CuAu-ordered Ga2SbAs in P-4m2, +1.5% biaxial strain in the (100) plane; r²SCAN; c 5.991 Å; ρ_calc 5.303 g/cc; mean NN distance 2.543 Å; smallest first-neighbour distance of arsenic 2.508 Å; maximum distance from As to its first-shell neighbors 2.530 Å; lattice strain perpendicular to the (100) planes -0.711 %
trigonal MnZn₄S₅ in #156, +4.5% [0001]/[1-100] shear strain; GGA-PBE; calculated band gap 0.36 eV
orthorhombic CoPt₃Cu₃ in #44, (001) in-plane biaxial strain of +0.75%; GGA-PBEsol; D(E) averaged from about 0.2 eV below to about 0.2 eV above E_F 1.183 states/eV per atom; degree of spin polarisation around E_F -41.34 %; largest on-site spin moment 1.732 Bohr magnetons; E_strain 1.039 meV atom⁻¹; average of the two in-plane principal stresses (tension taken as positive) 1.912 GPa
rhombohedral ordered Cd₀.₅Zn₀.₅S in #160, (10-10) in-plane biaxial strain of -0.5%; GGA-PBEsol; E_strain 0.475 meV atom⁻¹; average of the two in-plane principal stresses (tension taken as positive) -0.536 GPa
Mo2SSe3 in P3m1; GGA-PBEsol; calculated E_g (direct) 1.252 eV
PtPbCSn in P3m1, at 12 GPa; GGA-PBE; mean atomic volume 18.9 Å^3/atom
3R-InSe, [11-20] axis strained uniaxially by +0.75%; PBE+D3(BJ); length of lattice vector a 4.038 Å; c 24.85 Å; ρ_calc 5.474 g/cc; mean NN distance 2.661 Å; smallest first-neighbour distance of indium 2.660 Å; maximum distance from In to its first-shell neighbors 2.794 Å [experimental value: unstrained InSe (rhombohedral, R3m): density = 5.59 g/cm³; unstrained InSe (γ, R3m): a = 4.002, c = 24.961 Å (single crystal)]
hexagonal ZnSn₃ in #194; GGA-PBEsol; ΔE_f 0.09 eV/atom
monoclinic ordered Sc₀.₅Ga₀.₂₅Al₀.₂₅N in #8, (001) in-plane biaxial strain of -3%; GGA-PBE; mean atomic volume 10.1 Å^3/atom
tetragonal Sc₂O₂Te in #139, fixed Sc₂O₂Se cell; GGA-PBE (remark: doubtful: the gap is so narrow that the bands may be crossed or inverted); calculated E_g (direct) 1.723 eV
SnGa4Se7 in Pc, +1% uniaxial strain along [001]; GGA-PBEsol; mean atomic volume 26.3 Å^3/atom [experimental value: unstrained SnGa4Se7 (Pc): volume = 26.25 Å³/atom (293 K, diffraction)]
tetragonal CaGa₂ZrO₆ in #121, under 5 GPa; PET-OMAD-S (machine-learned potential); mean atomic volume 10.4 Å^3/atom
ordered W₀.₅Mo₀.₅Se₂, 2D form; optB88-vdW; electron affinity χ 3.88 eV
alpha-GaPO₄; BLYP (remark: doubtful: it includes the strain energy of another functional's geometry); ΔE_f -2.13 eV/atom [experimental value: formation enthalpy = -1413 kJ/mol (trigonal)]
trigonal TaSiC₂ in #156; GGA-PBEsol; ΔE_f 0.37 eV/atom
hexagonal La2O3 in P-3m1, at 6 GPa; PET-OMAD-S (machine-learned potential) (remark: doubtful: it relaxed to a cell whose proportions differ from the given one's by over 8%); mean atomic volume 15.1 Å^3/atom [experimental value: La2O3 (Ia-3) at ambient pressure: volume = 18.62 Å³/atom (diffraction)]
trigonal In₂BAsSb₂ in #156; PET-OMat-S (machine-learned potential); G_H 21.69 GPa; aggregate Young's modulus Y (VRH) 56.59 GPa; elastic modulus C11 70.89 GPa; elastic modulus C12 31.32 GPa; elastic modulus C13 31.49 GPa; elastic modulus C33 112.4 GPa
rhombohedral MgCuPCl in #160; PBE+D3(BJ); D(E) averaged from about 0.2 eV below to about 0.2 eV above E_F 0.268 states/eV per atom; mean Fermi speed 6.148 10⁵ m/s
HgMg2SeTe2 in Imm2; PET-MAD-S 1.6+D3(BJ) (machine-learned potential); compression modulus 41 GPa
MoMnB8 in P2/m; PET-OMat-S (machine-learned potential); ΔE_f -0.18 eV/atom
rhombohedral PbSi₄C₂Ge₃ in #160; rev-vdW-DF2; ρ_calc 5.311 g/cc; mean NN distance 2.168 Å; length of lattice vector a 3.307 Å; c 55.60 Å; mean distance between the Pb site and its first-shell neighbors 2.558 Å
Pb₃Ge₅S₃Se₅, 2D form, fixed Sn₃Ge₅S₃Se₅ cell; GGA-PBE (remark: doubtful); electron affinity χ 4.26 eV
simple cubic Sb, under 6 GPa; LDA; mean Fermi speed 16.75 10⁵ m/s
ordered WSe₀.₅Te₁.₅, 2D form, in-plane uniaxial ε = +0.75%, ⊥ shortest lattice translation; GGA-PBE; min. optical phonon freq. at Γ (imag. as negative) 73.04 cm-1
GeSi5N8 in R-3m, +1.6% biaxial strain in the (0001) plane; GGA-PBE; mean atomic volume 9.0 Å^3/atom
tetragonal Ba₂LaAu₃O₆ in #123; GGA-PBEsol; ρ_calc 8.660 g/cc; mean NN distance 2.239 Å; length of lattice vector a 4.130 Å; c 12.37 Å; mean distance between the Au site and its first-shell neighbors 2.052 Å
cubic RuFe in #221; GGA-PBE (remark: doubtful); S-wave velocity of the polycrystalline material 3.092 km/s; Debye temperature from elastic constants 438.4 K
Sr2Mg2MnF10 in C2/m; PBE+U; mean atomic volume 13.3 Å^3/atom
D019 Fe₃Sn in #194, FM ordering; GGA-PBE; mean atomic volume 13.9 Å^3/atom [experimental value: Fe3Sn (P63/mmc): volume = 13.98 Å³/atom (diffraction)]
tetragonal LaGdCuO₄ in #107, (001) in-plane biaxial strain of +1.5%; GGA-PBE; calculated band gap 0.00 eV [experimental value: unstrained LaGdCuO4 (phase not stated): optical gap = 1.8 eV (single crystal, in the basal plane, 290 K, charge-transfer gap, taken at optical conductivity peak, reflectivity)]
hexagonal CuMnP in #189; MACE-MPA-0 (machine-learned potential) (remark: doubtful: it relaxed to a cell whose proportions differ from the given one's by over 8%); compression modulus 64 GPa
Zn6Se5Te in R3; PW91; hole effective mass (harmonic mean over directions) 0.276 m_e